Mn2CdGe (#107) | r2SCAN+rVV10 (remark: doubtful: the cells may be in different spin or electronic states, so their differences needn't come from the stated change) | atomic volume: 14.6 Å³/atom
Ce2PdZnO6 (#148) | PBEsol+SOC | net magnetic moment μ: 0.19 μB per atom
K2BaSrI6 (C2/m) | B3LYP (remark: doubtful: it includes the strain energy of another functional's geometry) | alloy formation enthalpy from the Cmcm parent compounds KSrI3 and KBaI3: -0.201 meV per atom
Ir6Cu3Mg2Zn (#35) | PET-OMAD-S (machine-learned potential) | bulk elastic modulus: 174 GPa
CaSn2Se3 (#164) | MACE-MPA-0 (machine-learned potential) | formation energy per atom: -0.93 eV/atom
ZrS2 (#186), biaxially strained by -3% in the (0001) plane | LDA | atomic volume: 20.2 Å³/atom
TaTi3Au2 (Amm2) | PBEsol | bulk elastic modulus: 161 GPa
Ba2Te2SeS (#1), biaxially strained by -2.4% in the (001) plane | r2SCAN | atomic volume: 35.9 Å³/atom
RbScTeSe (P1) | vdW-DF3-opt1 (remark: doubtful: it includes the strain energy of another functional's geometry) | formation energy per atom: -1.50 eV/atom
Bi2GeTe4 (C2/m) | PBEsol | formation energy per atom: -0.13 eV/atom; vs experiment: Bi2GeTe4 (R-3m): formation enthalpy = -149.8 kJ/mol (powder, 298 K, EMF of concentration cells)
CdZnTe2 (#156) | DD-r2SCANH | calculated bandgap: 1.79 eV
MnRu2Sb (R-3m) | HSE06 | N(E) within ~0.4 eV of EF: 0.246 states/eV per atom | largest atomic spin magnetic moment: 4.197 Bohr magnetons; vs experiment: MnRu2Sb (Fm-3m): ordered moment = 4.4 μB (for Mn, neutron diffraction)
zinc-blende GaN, +3% [111] uniaxial strain | HSE06 | calculated minimum direct energy gap: 2.746 eV; vs experiment: unstrained GaN (zincblende, F-43m): band gap = 3.3 eV (0 K)
Cd2Hg2ZnSe5 (#8), biaxially strained by +0.75% in the (001) plane | Stillinger-Weber (force field) | atomic volume: 27.0 Å³/atom
PbGe5 (#44) | OFR2 | atomic volume: 25.3 Å³/atom
L12 ZrRh3, biaxially strained by +2.4% in the (111) plane | PBEsol | calculated bandgap: 0.00 eV
Ta2Ti2CN (#44) | PBEsol | polycrystalline longitudinal sound velocity: 5.706 km s⁻¹ | polycrystalline transverse sound velocity: 2.886 km s⁻¹ | Debye characteristic temperature from elastic data: 408.1 K
TaWMoAs3 (#146) | HSE06 | lowest zone-centre optic mode frequency (negative when imaginary): 127.3 cm-1
WSe3 (Pm-3m), +1.6% biaxial strain in the (001) plane | r2SCAN+SOC | atomic volume: 30.5 Å³/atom
RbN3 (#123), lattice fixed to that of KN3 | PBEsol | lowest zone-centre optic mode frequency (negative when imaginary): 126.2 cm-1 | average electronic part of the relative permittivity: 2.745 | directionally averaged long-wavelength refractive index: 1.657 | refractive index difference ne − no: 0.452
Y3CoZn2 (#123) | r2SCAN | polycrystalline transverse sound velocity: 2.584 km s⁻¹ | Debye characteristic temperature from elastic data: 306.9 K
CsRbCd2P2 (#164), lattice fixed to that of CsKCd2P2 | HSE06 | calculated minimum direct energy gap: 0.997 eV
Ca4ZnCd3Si4 (Imm2) | r2SCAN (remark: doubtful: the cell and its end members may not have kept one structure) | alloy formation enthalpy from the P63/mmc parent compounds CaZnSi and CaCdSi: 10.09 meV per atom
HgBe3STe3 (#38) | MACE-MPA-0 (machine-learned potential) | formation energy per atom: -0.37 eV/atom